First-principles data

compound, symmetry, case, measured, method, remark, result
Sn2TiS3Se3, P3m1, at 2 GPa, -, r2SCAN+D3(BJ), -, cell parameter a 3.635 angstrom; c 17.37 angstrom; ρ_calc 5.166 g/cm^3; average nearest-neighbour interatomic distance 2.567 angstrom; mean distance between the titanium site and the 6 closest atoms 2.515 angstrom
Zr3S2Se4, R3, +2% uniaxial strain along [0001], -, r2SCAN+D3(BJ), -, cell parameter a 6.483 angstrom; c 18.62 angstrom; ρ_calc 4.806 g/cm^3; average nearest-neighbour interatomic distance 2.618 angstrom; shortest center-to-vertex distance in the Se coordination polyhedron 2.689 angstrom; longest Se–neighbour distance in the first coordination sphere 2.697 angstrom
CdIn2S4, I4/m, -, CdIn2S4 (Fd-3m): density 5 g/cm³, HSE06 hybrid DFT, -, cell parameter a 7.486 angstrom; c 6.701 angstrom; ρ_calc 4.159 g/cm^3; average nearest-neighbour interatomic distance 2.508 angstrom; In–neighbour distance averaged over the 4 closest atoms 2.488 angstrom
intermetallic Nb₅Mn, "P4/mmm, no. 123", -, -, r2SCAN meta-GGA, -, cell parameter a 3.195 angstrom; c 9.842 angstrom; ρ_calc 8.586 g/cm^3; average nearest-neighbour interatomic distance 2.761 angstrom; Mn–neighbour distance averaged over the 8 closest atoms 2.705 angstrom
intermetallic Hf₂WAl₃, "R3̄m, no. 166", uniaxial strain ε = +1.5% along [0001], -, r2SCAN meta-GGA, -, cell parameter a 5.238 angstrom; c 13.30 angstrom; ρ_calc 9.803 g/cm^3; average nearest-neighbour interatomic distance 2.778 angstrom; shortest center-to-vertex distance in the W coordination polyhedron 2.683 angstrom; longest W–neighbour distance in the first coordination sphere 2.683 angstrom
rhombohedral perovskite LaGaO₃, -, +3.6% equibiaxial strain in (0001), "unstrained LaGaO3 (R-3c): a = 5.543, c = 13.433 Å (diffraction); unstrained LaGaO3 (perovskite, Pnma): density 7.208 g/cm³ (from unit-cell volume)", r2SCAN meta-GGA, -, cell parameter a 5.730 angstrom; c 13.07 angstrom; ρ_calc 6.880 g/cm^3; average nearest-neighbour interatomic distance 2.109 angstrom; shortest center-to-vertex distance in the La coordination polyhedron 2.468 angstrom; longest La–neighbour distance in the first coordination sphere 2.468 angstrom
magnesium cadmium oxide MgCd₂O₃, "P3̄m1, no. 164", -, -, r2SCAN meta-GGA, -, cell parameter a 3.202 angstrom; c 8.027 angstrom; ρ_calc 6.923 g/cm^3; average nearest-neighbour interatomic distance 2.249 angstrom
titanium sulfide TiS, "I4₁md, no. 109", -, "TiS (hexagonal, P63/mmc): density 4.46 g/cm³ (theoretical density)", DFT (PBEsol), -, cell parameter a 3.195 angstrom; c 11.19 angstrom; ρ_calc 4.647 g/cm^3; average nearest-neighbour interatomic distance 2.447 angstrom
In, "Cmcm, no. 63", -, "In (face-centred tetragonal, I4/mmm): density 7.3 g/cm³ (293.2 K)", DFT (PBEsol), -, cell parameter a 3.535 angstrom; unit cell dimension b 5.527 angstrom; c 5.281 angstrom; ρ_calc 7.392 g/cm^3; average nearest-neighbour interatomic distance 3.254 angstrom
Bi4Sb2S3, P-3m1, +0.75% biaxial strain in the (0001) plane, -, HSE06+D3, -, cell parameter a 4.240 angstrom; c 16.60 angstrom; ρ_calc 7.555 g/cm^3; average nearest-neighbour interatomic distance 2.890 angstrom; shortest center-to-vertex distance in the S coordination polyhedron 2.745 angstrom; longest S–neighbour distance in the first coordination sphere 3.011 angstrom
Be₂SSe, "P4̄m2, no. 115", -, -, r2SCAN meta-GGA, -, cell parameter a 3.547 angstrom; c 5.013 angstrom; ρ_calc 3.397 g/cm^3; average nearest-neighbour interatomic distance 2.153 angstrom; Be–neighbour distance averaged over the 4 closest atoms 2.172 angstrom
iron aluminum silicide Fe₃AlSi₂, "P4/mmm, no. 123", -, -, r2SCAN meta-GGA, -, cell parameter a 2.758 angstrom; c 8.311 angstrom; ρ_calc 6.584 g/cm^3; average nearest-neighbour interatomic distance 2.361 angstrom; Al–neighbour distance averaged over the 14 closest atoms 2.588 angstrom
copper bismuth oxide CuBi₃O₆, "P2/m, no. 10", -, -, HSE06 hybrid DFT, -, cell parameter a 4.007 angstrom; unit cell dimension b 5.546 angstrom; c 6.739 angstrom; ρ_calc 8.921 g/cm^3; average nearest-neighbour interatomic distance 2.050 angstrom; cell angle beta (conventional cell) 102.1 degrees
Y₂NBi, "P4/nmm, no. 129", -, -, r2SCAN meta-GGA, -, cell parameter a 4.547 angstrom; c 9.061 angstrom; ρ_calc 7.105 g/cm^3; average nearest-neighbour interatomic distance 2.502 angstrom
calcium zirconium antimonide CaZrSb₂, "Cm, no. 8", -, -, r2SCAN meta-GGA, -, cell parameter a 7.310 angstrom; unit cell dimension b 4.218 angstrom; c 7.845 angstrom; ρ_calc 5.413 g/cm^3; average nearest-neighbour interatomic distance 2.998 angstrom; Zr–neighbour distance averaged over the 6 closest atoms 2.950 angstrom
Bi₂GeO₅, "Cmc2₁, no. 36", -0.75% equibiaxial strain in (100), "Bi2GeO5 (Cmc21): a = 15.667, b = 5.493, c = 5.376 Å (diffraction, on the paper's own axes)", r2SCAN meta-GGA, -, cell parameter a 15.81 angstrom; unit cell dimension b 5.478 angstrom; c 5.361 angstrom; ρ_calc 8.165 g/cm^3; average nearest-neighbour interatomic distance 1.957 angstrom; shortest center-to-vertex distance in the Ge coordination polyhedron 1.730 angstrom
PbCd₃Se₂Te₂, "Amm2, no. 38", -, -, r2SCAN meta-GGA, -, cell parameter a 4.480 angstrom; unit cell dimension b 10.12 angstrom; c 11.52 angstrom; ρ_calc 6.085 g/cm^3; average nearest-neighbour interatomic distance 2.740 angstrom
CsH₂I, "Pmmn, no. 59", +1.6% equibiaxial strain in (001), -, r2SCAN meta-GGA, -, cell parameter a 5.588 angstrom; unit cell dimension b 5.784 angstrom; c 7.999 angstrom; ρ_calc 3.364 g/cm^3; average nearest-neighbour interatomic distance 1.979 angstrom; shortest center-to-vertex distance in the Cs coordination polyhedron 3.300 angstrom
Cd₃Zn₂S₄Te, "R3m, no. 160", -, -, r2SCAN meta-GGA, -, cell parameter a 4.121 angstrom; c 50.56 angstrom; ρ_calc 4.851 g/cm^3; average nearest-neighbour interatomic distance 2.457 angstrom
intermetallic ScTiPt₂, "Pmma, no. 51", -, -, DFT (PBEsol), -, cell parameter a 6.806 angstrom; unit cell dimension b 2.852 angstrom; c 6.666 angstrom; ρ_calc 12.40 g/cm^3; average nearest-neighbour interatomic distance 2.723 angstrom
MoN2, P63/mmc, +0.8% uniaxial strain along [1-100], -, r2SCAN meta-GGA, -, cell parameter a 2.931 angstrom; c 7.716 angstrom; ρ_calc 7.207 g/cm^3; average nearest-neighbour interatomic distance 1.618 angstrom; shortest center-to-vertex distance in the N coordination polyhedron 1.381 angstrom; longest N–neighbour distance in the first coordination sphere 1.381 angstrom
Al₂CO, "P4̄m2, no. 115", +2% equibiaxial strain in (001), "unstrained Al2CO (wurtzite, P63mc): density 3.09 g/cm³ (X-ray density)", r2SCAN meta-GGA, -, cell parameter a 3.338 angstrom; c 4.015 angstrom; ρ_calc 3.043 g/cm^3; average nearest-neighbour interatomic distance 1.939 angstrom; shortest center-to-vertex distance in the O coordination polyhedron 1.965 angstrom; longest O–neighbour distance in the first coordination sphere 1.965 angstrom
intermetallic BaNi₃, "R3̄m, no. 166", uniaxial strain ε = +1% along [0001], -, r2SCAN meta-GGA, -, cell parameter a 4.080 angstrom; c 16.11 angstrom; ρ_calc 6.723 g/cm^3; average nearest-neighbour interatomic distance 2.499 angstrom; shortest center-to-vertex distance in the Ba coordination polyhedron 2.900 angstrom; longest Ba–neighbour distance in the first coordination sphere 2.900 angstrom
strontium telluride SrTe, "P6₃/mmc, no. 194", -, "SrTe (rock-salt, Fm-3m): density 4.83 g/cm³", r2SCAN meta-GGA, -, cell parameter a 4.665 angstrom; c 8.114 angstrom; ρ_calc 4.673 g/cm^3; average nearest-neighbour interatomic distance 3.372 angstrom; shortest center-to-vertex distance in the Te coordination polyhedron 3.372 angstrom; longest Te–neighbour distance in the first coordination sphere 3.372 angstrom
intermetallic RuIr₇, "Fm3̄m, no. 225", -, -, r2SCAN meta-GGA, -, cell parameter a 7.671 angstrom; ρ_calc 21.29 g/cm^3; average nearest-neighbour interatomic distance 2.712 angstrom
orthorhombic InVO₄, -, uniaxial strain ε = +0.8% along [100], "InVO4 (Cmcm): a = 5.758, b = 8.53, c = 6.587 Å (powder X-ray diffraction, on the paper's own axes); unstrained InVO4 (phase not stated): density 4.61 g/cm³ (crystalline phase)", r2SCAN meta-GGA, -, cell parameter a 5.791 angstrom; unit cell dimension b 8.488 angstrom; c 6.625 angstrom; ρ_calc 4.686 g/cm^3; average nearest-neighbour interatomic distance 1.777 angstrom; shortest center-to-vertex distance in the V coordination polyhedron 1.658 angstrom
AlB2-type MgB₂, "P6/mmm, no. 191", -, "a = 3.083, c = 3.524 Å (295 K, powder XRD), density 2.62 g/cm³ (X-ray density)", r2SCAN meta-GGA, -, cell parameter a 3.069 angstrom; c 3.497 angstrom; ρ_calc 2.673 g/cm^3; average nearest-neighbour interatomic distance 2.011 angstrom; Mg–neighbour distance averaged over the 12 closest atoms 2.490 angstrom
MgCd₄Se₂Te₃, "R3m, no. 160", P = 4 GPa, -, HSE06 hybrid DFT, -, cell parameter a 4.390 angstrom; c 53.79 angstrom; ρ_calc 5.630 g/cm^3; average nearest-neighbour interatomic distance 2.664 angstrom; shortest center-to-vertex distance in the Se coordination polyhedron 2.596 angstrom; longest Se–neighbour distance in the first coordination sphere 2.643 angstrom
orthorhombic LaInO₃, -, -, "a = 5.938, b = 8.214, c = 5.723 Å (295 K, X-ray diffraction, on the paper's own axes)", r2SCAN meta-GGA, -, cell parameter a 5.950 angstrom; unit cell dimension b 8.250 angstrom; c 5.735 angstrom; ρ_calc 7.119 g/cm^3; average nearest-neighbour interatomic distance 2.209 angstrom; La–neighbour distance averaged over the 8 closest atoms 2.630 angstrom
CsAlC₂O₆, "R3̄, no. 148", -, -, HSE06 hybrid DFT, -, cell parameter a 4.731 angstrom; c 20.45 angstrom; ρ_calc 3.519 g/cm^3; average nearest-neighbour interatomic distance 1.518 angstrom; mean nearest-neighbor distance dNN(O) 1.278 angstrom
HgZnSSe, P3m1, +1% biaxial strain in the (0001) plane, -, r2SCAN meta-GGA, -, cell parameter a 4.083 angstrom; c 6.787 angstrom; ρ_calc 6.388 g/cm^3; average nearest-neighbour interatomic distance 2.465 angstrom; shortest center-to-vertex distance in the Hg coordination polyhedron 2.527 angstrom; longest Hg–neighbour distance in the first coordination sphere 2.633 angstrom
cesium niobium chloride CsNbCl₆, "R3̄, no. 148", -, -, HSE06 hybrid DFT, doubtful: two programs disagree under PBEsol, cell parameter a 9.970 angstrom